Simulation summary

According to PET-MAD-S 1.6 (machine-learned potential), fluorite-type CoSi2 (Fm-3m) (-1% uniaxial strain along [110]) has an energy relative to the unstrained cell of 0.598 meV/atom and a uniaxial stress, positive in tension of -1.532 GPa. According to PET-MAD-S 1.6 (machine-learned potential), TiSiC2 (P-4m2) has a formation energy of -0.21 eV per atom. At the DFT (PBEsol) level, rhombohedral Y2ScInN4 (No. 166) shows a bulk modulus of 181 GPa. According to DFT (r2SCAN), cubic ZnIn2 (No. 225) has an elastic Debye temperature of 172.6 K. At the HSE06@PBE level, low quartz (SiO2) (-2.4% biaxial strain parallel to (0001)) shows a calculated smallest direct gap of 8.065 eV. Measurements on unstrained SiO2 (P42/mnm) find an optical gap of 8.75 eV (single crystal, 290 K, optical absorption threshold). At the DFT (PBEsol) level, cubic V (No. 229) shows a volume of 13.0 Å³ per atom. When V (Im-3m) is measured, the volume is 13.82 Å³/atom (diffraction). According to DFT (r2SCAN), tetragonal Hf2CuAl (No. 123) has a lowest optical phonon at the zone centre (negative if imaginary) of 86.50 cm⁻¹. At the DFT (PBEsol) level, hcp Cd shows a density of states within about 0.2 eV of the Fermi level of 0.231 states/eV per atom, a mean Fermi velocity of 13.44 10⁵ m/s, a Drude plasma energy (mean over directions) of 8.002 eV, a Drude plasma energy (in the basal plane) of 7.626 eV, a Drude plasma energy (along c) of 8.707 eV and a resistivity times mean free path, ρλ (mean over directions) of 11.87 10⁻¹⁶ Ω m².